DFT results

Compound, Space group, Method, Calculated band gap [eV], experiment
Sc4C2S, Cmcm, DFT (r2SCAN), 0.00, -
GaRh2CaP, I4mm, hybrid DFT (HSE06), 0.00, -
RhCuO2, P6_3/mmc, hybrid DFT (HSE06), 2.25, "RhCuO2 (3-layer polytype, R-3m): band gap 1.9 eV (powder, absorption edge in diffuse reflectance)"
C12H30N4O4, P-1, hybrid DFT (HSE06), 7.08, -
Sr3Sc2HfAs6, C2/m, hybrid DFT (HSE06), 0.00, -
ZrP2S6, P4_2/m, GW (G₀W₀@r2SCAN), 2.91, -
Cu3Li4O6, Cm, hybrid DFT (HSE06), 0.42, -
Ti3Zr5Pb8O24, Pm, hybrid DFT (HSE06), 3.62, -